Computed values

* Be2MnCo (Fm-3m), neutral Mn vacancy, 32-atom cell, from the pure elements: DFT-PBEsol formation energy 1.45 eV
* Au2Rb2I3Cl3 (P1, #1): revTPSS (remark: doubtful: it includes the strain energy of another functional's geometry) energy of mixing from RbAuI3 and RbAuCl3 in the C2/m structure 3.402 meV/atom
* Pb3S2Se (Immm, #71), (001) facet, t_film = 12.7 Å: DFT-PBEsol calculated smallest direct gap 0.886 eV
* TiLuN2 (P4/mmm, #123), (110) facet, t_film = 6.7 Å: DFT-PBE (remark: doubtful) density of states within about 0.2 eV of the Fermi level 0.210 states/eV per atom
* AgIrTe4 (P21/c, #14), (010) facet, t_film = 9.9 Å: DFT-PBEsol calculated band gap 0.00 eV
* beta-Ge3N4 (P63/m), (0001) surface, 7.7 Å film: DFT (LDA) ionization energy 6.07 eV
* GeTiO4 (Cmmm, #65), (100) facet, t_film = 9.6 Å: rigid-ion Morse (force field) surface energy 1.91 J/m²
* MnK6O4 (P63mc, #186): RPBE largest spin moment on one atom 4.132 μB
* SiGe7 (Cmm2, #35), neutral H at an interstitial site, 32-atom simulation cell, -1% equibiaxial strain parallel to (110): DFT-PBEsol largest shift of a host atom 0.509 Å
* Cu5W (P6322, #182), Nb substituting for W, Nb doping level: 25%: DFT-PBEsol lattice constant a 4.464 Å, lattice constant c 8.551 Å, mean distance from the doped site to its 12 nearest neighbours 2.609 Å, change in volume per atom 0.694 %
* Ta2WPtSi2Ge2 (Pm): DFT-PBE mean distance from Si to its 6 nearest neighbours 2.640 Å, mean distance from Ge to its 6 nearest neighbours 2.668 Å
* rocksalt indium(III) arsenide (Fm-3m, #225), (001) facet, t_film = 11.5 Å: DFT-PBE density of states within about 0.2 eV of the Fermi level 0.531 states/eV per atom
* InAlNSb (P3m1), neutral Al vacancy, 36-atom cell: r2SCAN+rVV10 density of states within about 0.4 eV of the Fermi level 0.194 states/eV per atom
* bismuth(III) telluride (R-3m, #166), 2D sheet, 3L: PBE+D3(BJ) calculated band gap 0.46 eV; vs observed: Bi2Te3 (rhombohedral tetradymite, R-3m): band gap 0.14 eV (film, 10 layers, 300 K, ARPES)
* Li2HfO3 (C2/m), (100) surface, 4.7 Å film: DFT (LDA) mean distance to the nearest neighbour 2.066 Å, distance between the film's outermost nuclei 2.705 Å, shortest distance between two atoms 2.066 Å
* BaSrO2, (11-20) film, about 8 Å thick ({110} on the underlying cubic axes), with Pb for the outermost Ba: DFT-PBEsol electron affinity 1.40 eV